SevenNet-l3i5 (machine-learned potential) run on Mn2SiO4 (Fd-3m) (remark: not the ground state) finished: arithmetic mean of the Voigt and Reuss shear moduli = 43.62 GPa, VRH Young's modulus = 120.6 GPa, elastic constant C11 = 205.7 GPa, elastic constant C12 = 153.1 GPa, elastic constant C44 = 61.24 GPa, Poisson's ratio (Hill) = 0.382 [expt.: Mn2SiO4 (Pnma): shear modulus = 54.6 GPa (ultrasonic resonance); Mn2SiO4 (olivine, Pnma): Poisson's ratio = 0.314 (single crystal, 298 K, Hill average of single-crystal constants, resonance)]
r2SCAN+rVV10 run on anti-Ruddlesden–Popper Ca4Bi2O finished: arithmetic mean of the Voigt and Reuss shear moduli = 34.82 GPa, VRH Young's modulus = 85.17 GPa, elastic constant C11 = 106.1 GPa, elastic constant C12 = 25.44 GPa, elastic constant C13 = 27.00 GPa
PET-OMAD-S (machine-learned potential) run on tantalum niobium carbide TaNb5C6 (P-6m2) finished: arithmetic mean of the Voigt and Reuss shear moduli = 114.2 GPa, VRH Young's modulus = 299.2 GPa, elastic constant C11 = 428.1 GPa, elastic constant C12 = 148.8 GPa, elastic constant C13 = 157.9 GPa, elastic constant C33 = 606.1 GPa
MACE-MPA-0 (machine-learned potential) run on TaSiC2 (P6_3mc) finished: arithmetic mean of the Voigt and Reuss shear moduli = 49.43 GPa, VRH Young's modulus = 134.9 GPa, elastic constant C11 = 244.8 GPa, elastic constant C12 = 108.1 GPa, elastic constant C13 = 139.3 GPa, elastic constant C33 = 225.2 GPa